At the GGA-PBEsol level, ordered In0.25Ga0.5Al0.25Sb (space group P3m1) (remark: doubtful) shows a C44 of 20.40 GPa, a VRH Poisson's ratio of 0.290, a Vickers hardness (empirical model) of 3.566 GPa, a vL (polycrystal) of 3.891 km/s, an isotropic aggregate VS of 2.116 km/s and a Debye temperature derived from elastic moduli of 225.6 K.
At the GGA-PBEsol level, ordered AlP0.6Sb0.4 (space group I-4m2) shows a theoretical smallest valence-to-conduction band gap at the same k-point of 0.800 eV.
At the PW91 level, substitutional Al on the Cd site (site 2 of 2) in MgCd2Zn3O6 (space group P3m1) (1 in every 6 substituted) (remark: doubtful: it includes the strain energy of another functional's geometry) shows a ΔE_sub of -4.6 eV.
According to HSE06@PBE, the (110) facet of silver indium telluride chalcopyrite (d_slab = 6.7 Å) has an electron affinity χ of 4.3 eV.
At the GGA-PBEsol level, the (11-20) facet of γ-molybdenum monocarbide (d_slab = 4.3 Å) shows a mean nearest-neighbour distance of 2.063 angstrom, a z_max − z_min of the slab's atomic positions of 2.678 angstrom and a shortest interatomic contact of 2.024 angstrom.
According to GGA-PBE, the (100) facet of TaNiAl2 (space group I-4m2) (d_slab = 7.6 Å) has a workfunction of 4.1 eV.
According to MACE-MPA-0 (machine-learned potential), the (11-20) facet of ordered LaGa0.5Al0.5O3 (space group R-3) (d_slab = 8.1 Å) has a surface energy σ of 1.0 J/m^2.
At the revPBE level, SiGe (space group P-6m2) shows a theoretical largest gap near EF of 0.209 eV and a theoretical energy gap between occupied and unoccupied states of 0.209 eV. In the lab, Si0.5Ge0.5 (alloy, amorphous) shows an optical gap of 1.43 eV (film, hydrogenated a-Si,Ge:H, about 50 at.% Ge, magnetron sputtered, Tauc plot).
At the MACE-MPA-0 (machine-learned potential) level, a neutral Hf-site vacancy in HfTaSi2 (space group P4/mmm) (32 atoms per supercell, pure elements as reference) shows a defect formation energy of 2.3 eV.
At the RPBE level, the (100) surface of MgTe3 (space group P-421m) (15.5 Å film) (remark: doubtful: the cells may differ in a second way, such as a distortion that only some of them made, so their differences needn't come from the stated change) shows an electron affinity χ of 4.4 eV.
According to HSEsol, a sheet of WS2 (space group P63/mmc) (1 layer) has an ionization potential of 6.1 eV. Measurements on WS2 (R3m) find an ionisation energy of 5.74 eV (film, 1 layer).
At the GGA-PBE level, the (11-20) surface of InAl4P3As2 (space group R3m) (8.0 Å film) shows an electron affinity χ of 4.2 eV.
According to GGA-PBEsol, the (10-10) surface of Al5GaN6 (space group P31m) (9.4 Å film) has a mean nearest-neighbour distance of 1.850 angstrom, a z_max − z_min of the slab's atomic positions of 7.924 angstrom and a shortest interatomic contact of 1.789 angstrom.
According to GGA-PBEsol, ordered Zr0.5Ti0.5SiO4 (space group P1) has a mass per unit volume of 2.449 g/cm3, a mean nearest-neighbour distance of 1.707 angstrom, an a-axis lattice constant of 5.073 angstrom, a cell length b of 5.273 angstrom, a lattice constant c of 9.348 angstrom and a mean nearest-neighbour (NN) distance of titanium for a coordination number of 4 of 1.802 angstrom.
According to GGA-PBE, the (001) surface of TiGe2O6 (space group C2) (17.6 Å film) (remark: doubtful) has a shortest interatomic contact of 1.752 angstrom.
According to rev-vdW-DF2, substitutional Cr on the W site (site 1 of 3) in ordered W0.75Mo0.25Se1.5Te0.5 (space group P3m1) (1 in every 9 substituted) (remark: doubtful) has an a-axis lattice constant of 3.355 angstrom, a lattice constant c of 26.58 angstrom, a mean dopant-site bond length (CN = 6) of 2.553 angstrom and a lattice volume change on a per-atom basis of -0.575 %.
At the r²SCAN level, a neutral W-site vacancy (next to 3 Ge and 7 Si) in ordered WGe0.25Si1.75 (space group Amm2) (36-atom simulation cell) shows a mean radial shift ⟨Δr⟩ of the defect's first neighbours (negative if inward) of -0.037 angstrom and a largest host-atom relaxation distance of 0.167 angstrom.
According to PBE+D3(BJ), a neutral Se-site vacancy in ordered Cd0.5Zn0.5Se0.5Te0.5 (space group P3m1) (36-atom simulation cell) has a theoretical largest gap near EF of 1.040 eV and a theoretical energy gap between occupied and unoccupied states of 1.040 eV.
According to GGA-PBEsol, ordered Ba0.5Sr0.5Hf0.5Ti0.5O3 (space group I-4) has a theoretical largest gap near EF of 2.506 eV and a theoretical energy gap between occupied and unoccupied states of 2.506 eV.
At the rSCAN level, β-gallium(III) selenide shows a theoretical largest gap near EF of 1.364 eV and a theoretical energy gap between occupied and unoccupied states of 1.364 eV. In the lab, it shows a band gap of 1.98 eV (β, 300 K, indirect, optical absorption).
At the PBE+D4 level, the (100) facet of Sr4As2O (space group I4/mmm) (d_slab = 4.9 Å) shows an electron affinity χ of 1.8 eV.
According to r²SCAN, the (100) facet of Ni3Fe (space group Pmmn) (d_slab = 4.0 Å) (remark: doubtful: it includes the strain energy of another functional's geometry) has a surface energy σ of 2.2 J/m^2.
At the GGA-PBE level, the (110) facet of indium antimonide (d_slab = 11.7 Å) shows a mean nearest-neighbour distance of 2.859 angstrom, a z_max − z_min of the slab's atomic positions of 9.925 angstrom and a shortest interatomic contact of 2.840 angstrom.
At the PBE+D3(BJ) level, a two-dimensional (2D) nanosheet of ordered Cd0.5Zn0.5ClBr (space group Cm) (layer number N = 1) shows an ionization potential of 7.2 eV.